Calculated properties

According to PBE, LuAlTa2O8 (lutetium aluminum tantalum oxide) (P2) has a density of 8.309 g/cm³, a mean distance to the nearest neighbour of 1.949 Å, a lattice constant a of 4.766 Å, a lattice constant b of 5.693 Å, a lattice constant c of 5.096 Å and a β of the conventional cell of 90.88 °.

According to r2SCAN, MnP-type palladium monosilicide (Pnma) has a density of 7.549 g/cm³, a mean distance to the nearest neighbour of 2.437 Å, a lattice constant a of 5.574 Å, a lattice constant b of 3.465 Å, a lattice constant c of 6.128 Å and a mean distance from the Si site to its 8 nearest neighbours of 2.577 Å. Experiment gives it a density of 7.693 g/cm³ (MnP type, X-ray density) and a = 5.617, b = 3.391, c = 6.153 Å (diffraction, on the paper's own axes).

At the PBE+D3(BJ) level, Mo2S3Se (P-3m1) (P-3m1 order with 5% unlike pairs) shows a density of 5.687 g/cm³, a mean distance to the nearest neighbour of 2.421 Å, a lattice constant a of 3.179 Å and a lattice constant c of 24.49 Å.

At the PBE level, MnGa4 intermetallic (Im-3m) (+3.6% biaxial strain in the (001) plane) shows a density of 5.963 g/cm³, a mean distance to the nearest neighbour of 2.473 Å, a shortest distance from Ga to its first shell of neighbours of 2.473 Å, a longest distance from Ga to its first shell of neighbours of 2.473 Å and a strain normal to the (001) plane of -1.944 %.

At the PBEsol level, CeRhHg2In3 intermetallic (P-4m2) shows a density of 10.30 g/cm³, a mean distance to the nearest neighbour of 2.855 Å, a lattice constant a of 4.642 Å, a lattice constant c of 7.398 Å and a mean distance from the Hg site to its 11 nearest neighbours of 3.118 Å.

According to LDA, Al4P3As (Amm2) has a density of 2.779 g/cm³, a mean distance to the nearest neighbour of 2.362 Å, a lattice constant a of 3.876 Å, a lattice constant b of 7.754 Å, a lattice constant c of 10.96 Å and a mean distance from the Al site to its 4 nearest neighbours of 2.374 Å.

According to LDA, KLaSn2O6 (potassium lanthanum tin oxide) (P4/mmm) has a density of 6.506 g/cm³, a mean distance to the nearest neighbour of 2.166 Å, a lattice constant a of 4.011 Å, a lattice constant c of 8.111 Å and a mean distance from the Sn site to its 6 nearest neighbours of 2.029 Å.

According to PBE, Fe4Ir2PtNi intermetallic (C2/m) has a density of 13.80 g/cm³, a mean distance to the nearest neighbour of 2.597 Å, a lattice constant a of 9.078 Å, a lattice constant b of 5.303 Å, a lattice constant c of 4.536 Å and a β of the conventional cell of 108.3 °.